Computed values

compound & space group & functional & theoretical band-gap energy [eV] & experimental value \\
\hline
tetragonal SnGeO2 & P4/nmm & DFT-HSE06 & 0.58 & - \\
hexagonal tantalum monophosphide & P-6m2 & N12-SX & 0.00 & TaP (I41md): band gap 0 eV (metallic, no gap) \\